MgNi2Zn2 (P4/mbm) / DFT (r2SCAN) / volume: 13.2 Å³/atom
TlHgPuCl6 (#163) / r2SCAN+U / volume: 32.9 Å³/atom
Ca4PtAu3 (Pmm2) / DFT (r2SCAN) / volume: 24.6 Å³/atom
Ni14GaAl (P4/mmm) / DFT (r2SCAN) / volume: 10.8 Å³/atom
C8H12N2O3 (#2) / r2SCAN+rVV10 / volume: 8.4 Å³/atom
Ca4GaSn (#15) / DFT (r2SCAN) / volume: 33.1 Å³/atom
Ca3InN3 (#176) / DFT (r2SCAN) / volume: 17.2 Å³/atom
Ca2Au6Ge (#225) / DFT (r2SCAN) / volume: 21.1 Å³/atom
zirconium diselenide (#194) / r2SCAN+rVV10 / volume: 25.4 Å³/atom
CdGaIO6 (P-31c) / DFT (r2SCAN) / volume: 12.1 Å³/atom
Y2ScRu3 (#65) / DFT (r2SCAN) / volume: 18.4 Å³/atom
K2TlCrCl6 (#14) / r2SCAN+U+rVV10 / volume: 27.4 Å³/atom
Cs2Li3FeO4 (Ibam) / r2SCAN+U / volume: 15.0 Å³/atom
IrBrCl3 (#9) / r2SCAN+rVV10 / volume: 23.8 Å³/atom
Ta3ReRu (#123) / DFT (r2SCAN) / volume: 16.4 Å³/atom
Sr2MnPt3Ga4 (#115) / DFT (r2SCAN) / volume: 19.9 Å³/atom
C16H11N2OP (#2) / r2SCAN+rVV10 / volume: 9.9 Å³/atom
PaTa6Cl18 (R-3) / r2SCAN+rVV10 / volume: 25.4 Å³/atom
Fr2ZrSe3 (#63) / r2SCAN+rVV10 / volume: 38.2 Å³/atom
Pr2(I2O6)(IO3)4 (#14) / DFT (r2SCAN) / volume: 15.7 Å³/atom
CaCuCo2F8 (Cmmm) / r2SCAN+U / volume: 12.7 Å³/atom
Na3Ni2PdO6 (#12) / r2SCAN+U / volume: 10.3 Å³/atom
PdAu2Zn (#139) / DFT (r2SCAN) / volume: 15.9 Å³/atom
Sc3Zr3MnAs2 (#189) / DFT (r2SCAN) / volume: 19.8 Å³/atom
NiTe2Se2 (#12) / r2SCAN+rVV10 / volume: 25.3 Å³/atom
C10H9N3O2S2 (P-1) / r2SCAN+rVV10 / volume: 10.6 Å³/atom
CoTa3S6 (P6322) / DFT (r2SCAN) / volume: 17.4 Å³/atom
gallium(III) sulfide (#8) / r2SCAN+rVV10 / volume: 23.4 Å³/atom; vs experiment: Ga2S3 (Cc): volume 21.34 Å³/atom (294 K, diffraction)
Ta4Mo3 (#139) / DFT (r2SCAN) / volume: 16.8 Å³/atom
RbAgRhF6 (#149) / DFT (r2SCAN) / volume: 18.9 Å³/atom
Ca3Ru2Ga9 (#71) / DFT (r2SCAN) / volume: 18.1 Å³/atom
ZrAgGa2 (#123) / DFT (r2SCAN) / volume: 17.5 Å³/atom